Q: What does DFT (PBE) give for a neutral Cs vacancy in Cs2SnI6 (space group Fm-3m) (36-atom cell) (remark: doubtful: the moment doesn't fit the electron count, so bands are partly filled on this k-mesh)?
A: The net spin magnetic moment per cell is 0.896 μ_B and the maximum local spin moment is 0.026 μ_B.

Task: estimate the optB86b-vdW result for a GePd2Si(010) slab (space group No. 26) (thickness t = 18.8 Å).
Answer: electron work function 4.51 eV

Task: estimate the hybrid DFT (HSE06) result for hexagonal cadmium(II) sulfide.
Answer: calculated maximum bandgap in the neighbourhood of the Fermi energy 2.218 eV and calculated energy separation between the highest filled and lowest empty states 2.218 eV
Experimentally, it has a band gap of 2.42 eV (bulk).

Q: What does DFT (r2SCAN) give for a neutral S monovacancy (VS) (6-fold site) in copper chromium disulfide (CuCrS2) (space group No. 160) (28 atoms/cell)?
A: The net spin magnetic moment per cell is 21 μ_B and the maximum local spin moment is 3.116 μ_B.

Task: estimate the rev-vdW-DF2 result for neutral antisite Bi on the Sb sublattice (BiSb) in BiSbSnTe4 (space group No. 160) (28 atoms/cell).
Answer: average outward displacement of the defect's nearest neighbors 0.046 angstrom and maximum change in position of a host atom 0.062 angstrom

Task: estimate the PET-MAD-S 1.6 (machine-learned potential) result for AgCl6InRb2 double perovskite (space group No. 225).
Answer: formation enthalpy -1.65 eV atom⁻¹

Q: What does HSE06@PBE give for an atomically thin sheet of AlGaTe2 (space group No. 156) (1L) (remark: doubtful)?
A: The EA is 3.36 eV.

Task: estimate the hybrid DFT (HSE06) result for beryllium dichloride (BeCl2) (space group No. 164).
Answer: calculated band gap 7.27 eV

Task: estimate the DFT (LDA) result for neutral antisite S on the P sublattice (SP) in KLi2PS4 (space group No. 121) (32 atoms/cell).
Answer: calculated energy separation between the highest filled and lowest empty states 0.000 eV

Task: estimate the PBE+D3 result for an Al2AsInLu2(010) slab (space group No. 38) (thickness t = 8.4 Å).
Answer: electronic DOS in a window of about ±0.2 eV centered on the Fermi energy 0.331 states/eV per atom

Task: estimate the PBEsol+D3(BJ) result for Hg2Te3Zn (space group No. 8).
Answer: calculated energy separation between the highest filled and lowest empty states 0.000 eV

Q: What does DFT (r2SCAN) give for the (110) surface of AlSb (space group F-43m) (8.8 Å film)?
A: The VBM depth below vacuum is 5.12 eV.
When it is measured, the ionisation energy is 5.22 eV (single crystal, (110) face, 2e+17 carriers per cm³, 300 K, p-type, photoemission threshold).

Q: What does DFT (PBEsol) give for a Ga5P4Sb(100) slab (space group No. 119) (thickness t = 7.9 Å)?
A: The EA is 4.17 eV.

Task: estimate the DFT (r2SCAN) result for Ir3La (space group No. 166).
Answer: lattice parameter a 5.392 angstrom, c-axis length 26.59 angstrom, density 15.97 g/cm^3, mean nearest-neighbor separation 2.751 angstrom and La–neighbour distance averaged over the 16 closest atoms 3.296 angstrom
In experiments on it, a = 5.32, c = 26.34 Å (rhombohedral PuNi3 type, hexagonal setting, diffraction).

Task: estimate the DFT (LDA) result for the (10-10) surface of CoAg (space group R-3m) (4.7 Å film).
Answer: magnetic moment 0.88 μB per atom

Q: What does DFT (PBEsol) give for a thin (111)-oriented layer of Ge2Ru (about 14 Å thick, with silver in place of the outermost germanium)?
A: The mean nearest-neighbor separation is 2.435 angstrom, the thickness t measured between outermost atomic centres is 10.93 angstrom and the first-neighbor distance from a substitutional site to the film's host atoms is 2.564 angstrom.

Task: estimate the HSE06@PBE result for an AlAsIn2Sb2(010) slab (space group No. 44) (thickness t = 13.2 Å).
Answer: VBM depth below vacuum 4.82 eV

Q: What does WC give for the (100) facet of hafnium silicon telluride (HfSiTe) (space group No. 129) (thickness t = 7.3 Å) (remark: doubtful: it includes the strain energy of another functional's geometry)?
A: The surface energy γ is 1.55 J/m2.

Q: What does PBE+D3(BJ) give for a Te-for-I substitution (TeI) in wurtzite cuprous iodide (1/18 substitution)?
A: The calculated maximum bandgap in the neighbourhood of the Fermi energy is 1.165 eV and the calculated energy separation between the highest filled and lowest empty states is 0.000 eV.
Measurements on undoped CuI (sphalerite, F-43m) find a band gap of 2.95 eV (298 K, direct).

Q: What does PBE+D3(BJ) give for an atomically thin sheet of CdI2-type hafnium(IV) selenide (N = 4 layers)?
A: The EA is 5.08 eV.

Task: estimate the MS2 result for a Pd-for-Li substitution (PdLi) in Cu3Au-type Au3Li (25% Pd substitution).
Answer: electronic DOS in a window of about ±0.4 eV centered on the Fermi energy 0.288 states/eV per atom

Task: estimate the optB86b-vdW result for neutral Li in an interstitial position (Li_i) in Hf2S2SeTe (space group No. 156) (24-atom cell, μ_i = μ_i(pure element)) (remark: doubtful: it includes the strain energy of another functional's geometry).
Answer: E_f -1.34 eV

Task: estimate the DFT (PBEsol) result for a Ni2Ta(001) slab (space group No. 139) (thickness t = 15.6 Å).
Answer: electronic DOS in a window of about ±0.2 eV centered on the Fermi energy 0.580 states/eV per atom

Task: estimate the DFT (PBEsol) result for PbSn4Se5 (space group I4/mmm) (remark: without LO-TO splitting).
Answer: top zone-centre optical mode 143 cm-1